[HSE06 hybrid DFT] Ca4NiPt3Ga2 [Cm]: mean atomic volume = 21.0 Å³/atom
[r2SCAN meta-GGA] SrCo2P2 [P3221]: mean atomic volume = 16.1 Å³/atom; vs measured: SrCo2P2 (I4/mmm): volume = 16.71 Å³/atom (diffraction)
[DFT (PBEsol)] Al4SbSn [P4/mmm]: mean atomic volume = 22.7 Å³/atom
[DFT (PBEsol)] As2GaIn2P [I-4m2]: mean atomic volume = 25.3 Å³/atom
[TPSS] TiCu3 [Pm-3m]: mean atomic volume = 13.1 Å³/atom
[HSE06 hybrid DFT] SnGe7C4 [P3m1]: mean atomic volume = 15.9 Å³/atom
[DFT (PBEsol)] Ga2Mn4TaV [I4/mmm] (remark: doubtful): mean atomic volume = 12.5 Å³/atom
[PET-OMat-S (machine-learned potential)] Cd2Hg2SSe2Te [C2]: mean atomic volume = 30.8 Å³/atom
[r2SCAN meta-GGA] Hf3Si2 [P4/mbm], -1% (001) biaxial strain: mean atomic volume = 17.7 Å³/atom
[DFT (PBEsol)] Ag2CuSbSe4 [I-4]: mean atomic volume = 25.0 Å³/atom
[r2SCAN meta-GGA] La3S12Sc4Y [Pm]: mean atomic volume = 22.5 Å³/atom
[vdW-DF-C09] Cd2Cl7Na3 [I4/mmm]: mean atomic volume = 25.7 Å³/atom
[MACE-MPA-0 (machine-learned potential)] COTa2 [P4/mmm]: mean atomic volume = 11.2 Å³/atom
[r2SCAN meta-GGA] GeNaSb [R3m]: mean atomic volume = 27.8 Å³/atom
[PET-MAD-S 1.6 (machine-learned potential)] La2Se4Sr [Fd-3m]: mean atomic volume = 35.9 Å³/atom
[vdW-DF3-opt1] ordered BeSn0.5Si0.5P2 [I-4], +1% (001) biaxial strain: mean atomic volume = 18.4 Å³/atom
[r2SCAN meta-GGA] Fe6GeZn [P4/mmm]: mean atomic volume = 12.0 Å³/atom
[r2SCAN meta-GGA] Cu2Hf2Ta3Zr [I4mm]: mean atomic volume = 18.1 Å³/atom
[HSE06 hybrid DFT] ordered SnS0.25Se0.75 [R-3m], -2.4% strain applied along the [1-100] axis: mean atomic volume = 26.2 Å³/atom
[PET-OMAD-S+D3(BJ) (machine-learned potential)] CaMgTe2 [Cmcm]: mean atomic volume = 29.5 Å³/atom
[PET-OMat-S (machine-learned potential)] Pt4NiPd3Si4 [I-42m]: mean atomic volume = 14.4 Å³/atom
[r2SCAN+D3(BJ)] Bi2Te3-type In2Te3 [R-3m], +3% uniaxial strain along [11-20]: mean atomic volume = 31.2 Å³/atom; vs measured: unstrained In2Te3 (F-43m): volume = 35.18 Å³/atom (diffraction)
[r2SCAN+rVV10] Cl6Li2Re [R-3]: mean atomic volume = 21.2 Å³/atom
[DFT (PBEsol)] Ag5Au [P-62m]: mean atomic volume = 16.7 Å³/atom
[HSE06 hybrid DFT] ordered GaP0.6Sb0.4 [R3m]: mean atomic volume = 23.6 Å³/atom
[PBEsol+D3(BJ)] ordered Mg0.25Hg0.75S0.5Te0.5 [R3m], +2% (0001) biaxial strain: mean atomic volume = 29.1 Å³/atom
[DFT (PBEsol)] Na3MoO3F3 [R3]: mean atomic volume = 13.3 Å³/atom; vs measured: volume = 13.31 Å³/atom (diffraction)
[HSE06 hybrid DFT] Ga4O7Sr [C2/c], +1.6% strain applied along the [001] axis: mean atomic volume = 14.4 Å³/atom; vs measured: unstrained Ga4O7Sr (C2/c): volume = 14.11 Å³/atom (diffraction)
[DFT (PBEsol)] GaHf4Rh [P4/mmm]: mean atomic volume = 18.7 Å³/atom
[vdW-DF2] CdO4Sn3 [Amm2], +2% (001) biaxial strain: mean atomic volume = 21.3 Å³/atom
[r2SCAN+D3(BJ)] KO4Sr2Tl3 [Cm]: mean atomic volume = 20.6 Å³/atom
[r2SCAN+rVV10] GaBNAs [Amm2]: mean atomic volume = 16.3 Å³/atom